Simulation summary

PtSe2 in P-3m1 (on the r2SCAN structure) was studied in evGW0, where its calculated E$_{g}$ equals 0.9 eV. As measured, PtSe2 (1T, P-3m1) has a band gap of 0.62 eV (film, bilayer, scanning tunneling spectroscopy).
Within hybrid DFT (HSE06), Sr$_{3}$SbO$_{6}$ in R$\bar{3}$ is found to have a calculated E$_{g}$ of 0.3 eV.
Ag2InGaTe2Se2 in C2 was studied in GW (G0W0 from r²SCAN), where its calculated E$_{g}$ equals 1.3 eV.
Within r²SCAN+rVV10, Ba8BiP4 in F-43m is found to have a calculated E$_{g}$ of 0.6 eV.
Ba$_{6}$Ge$_{2}$N in P2$_{1}$/c was studied in hybrid DFT (HSE06), where its calculated E$_{g}$ equals 0.8 eV.
Within hybrid DFT (HSE06), MnNi$_{3}$S$_{4}$ in P$\bar{4}$3m is found to have a calculated E$_{g}$ of 0.9 eV.
tetragonal TiPbO$_{3}$ in P4mm (single point on the r2SCAN geometry) was studied in G0W0 from PBE, where its calculated E$_{g}$ equals 3.4 eV.
Within G0W0 from PBE, CoP2 in P21/c (on the r2SCAN structure) is found to have a calculated E$_{g}$ of 0.7 eV. In experiments on it, the band gap is 0.34 eV (powder, temperature dependence of resistivity).